DFT results

GaAl6As7 (I-4m2) was studied in PBE, where its atomic volume equals 24 A^3/atom. CoNiSi4 (P4/mmm) ([001] axis strained uniaxially by +1.5%) was studied in PBE, where its atomic volume equals 13 A^3/atom. Within r2SCAN, cubic perovskite YAlO3 (Pm-3m) is found to have an atomic volume of 10 A^3/atom. When YAlO3 (P63/mmc) is measured, the volume is 12.34 Å³/atom (diffraction). Within PBEsol, Ge5Si3 (P3m1) (at a pressure of 2 GPa) is found to have an atomic volume of 21 A^3/atom. Sn2PbSi5 (P-42m) was studied in LDA, where its atomic volume equals 24 A^3/atom. Within PET-OMat-S (machine-learned potential), Sc5In3N8 (Pmm2) ([010] axis strained uniaxially by +2.4%) is found to have an atomic volume of 12 A^3/atom. Within vdW-DF2, HfTi3 (Imm2) is found to have an atomic volume of 19 A^3/atom. Within PBEsol, cotunnite-type strontium dihydride (Pnma) is found to have an atomic volume of 14 A^3/atom. In the lab, it shows a volume of 14.93 Å³/atom (293 K, diffraction). ScSb3Se3Te3 (Cm) was studied in LDA, where its atomic volume equals 29 A^3/atom. Within PBE, AgNiAsBr (R3m) is found to have an atomic volume of 20 A^3/atom. SnSi3O8 (C2) was studied in rigid-ion Morse (force field), where its atomic volume equals 15 A^3/atom. Within PET-OMat-S (machine-learned potential), SnSi3C2Ge2 (Cmm2) (at a pressure of 7.5 GPa) is found to have an atomic volume of 16 A^3/atom. W3TaS2Se6 (P3m1) was studied in PBE+D3(BJ), where its atomic volume equals 20 A^3/atom. Cd3Hg2Te5 (R3m) (+2% biaxial strain in the (100) plane) was studied in PBE, where its atomic volume equals 37 A^3/atom. YAgSTe (Pmm2) (-1% (001) biaxial strain) was studied in PBEsol, where its atomic volume equals 24 A^3/atom. Within PBE, LaBiSc2O6 (R32) is found to have an atomic volume of 13 A^3/atom. Within PBEsol, CdZn4O5 (Cm) is found to have an atomic volume of 13 A^3/atom. Within r2SCAN, K3ScCl6 (Fm-3m) is found to have an atomic volume of 31 A^3/atom. Within r2SCAN, rock-salt NbC (Fm-3m) is found to have an atomic volume of 11 A^3/atom. Measurements on NbC (Fm-3m) find a volume of 11.16 Å³/atom (diffraction). Within PBE+U, Na2Co5Si4O14 (P-1) is found to have an atomic volume of 12 A^3/atom. Within PW91, RhCo (P-3m1) is found to have an atomic volume of 13 A^3/atom. Ru2GeSi (P21) ([010] axis strained uniaxially by -0.8%) was studied in PBE, where its atomic volume equals 14 A^3/atom. InGaP2 (P3m1) (+4.5% (0001) biaxial strain) was studied in r2SCAN, where its atomic volume equals 25 A^3/atom. GaTiTaO6 (P42nm) (at a pressure of 5 GPa) was studied in PBEsol, where its atomic volume equals 11 A^3/atom.